Calculated properties

Bi1 Cu1 O1 Te1 (space group P4/nmm); PBEsol; a-axis lattice constant: 4.000 Å; unit-cell edge length c: 9.518 Å; density: 9.074 g/cm³; average nearest-neighbor distance: 2.486 Å; minimum atomic pair distance r<sub>min</sub>: 2.345 Å; vs experiment: a = 4.04, c = 9.52 Å (powder)
theta-CuGa<sub>2</sub> (space group P4/mmm); r²SCAN; a-axis lattice constant: 2.823 Å; unit-cell edge length c: 5.724 Å; vs experiment: a = 2.83, c = 5.84 Å (tetragonal, 3-atom cell)